First-principles data

rVV10 gives C4H6N4O3Se2 in P-1 (on the lattice of C4H6N4O3S2) a calculated smallest direct gap of 2.847 eV.

evGW@r2SCAN gives C3H5NTe2 in P-1, #2 (at p = 2 GPa) a calculated smallest direct gap of 3.992 eV.

DFT-PBEsol predicts that MgBePb2P4 in I-4 has a calculated smallest direct gap of 0.239 eV.

PBEsol0 predicts that C16H4Cl4N4 in P-1, #2 ((010) plane strained biaxially by +1%) has a calculated smallest direct gap of 2.964 eV.

Experimentally, unstrained CuGaS2 (chalcopyrite, I-42d) has a band gap of 2.5 eV (298 K, direct). evGW@r2SCAN gives chalcopyrite CuGaS2 in I-42d (+0.75% uniaxial strain along [100]) a calculated smallest direct gap of 2.080 eV.

GLLB-SC gives Mg2CdI6 in C2/m, #12 (at p = 8 GPa) a calculated smallest direct gap of 3.317 eV.

In the lab, unstrained BaTiSe3 (P31c) shows a band gap of 0.2 eV (lowest absorption edge in polarised infrared transmission). GW (G₀W₀@PBEsol) gives barium titanium selenide (BaTiSe3) in P3m1, #156 (+4.5% shear, axes [0001] and [11-20]) a calculated smallest direct gap of 1.347 eV.

DFT-PBEsol predicts that LaY4AlO9 in Cm, #8 has a calculated smallest direct gap of 3.625 eV.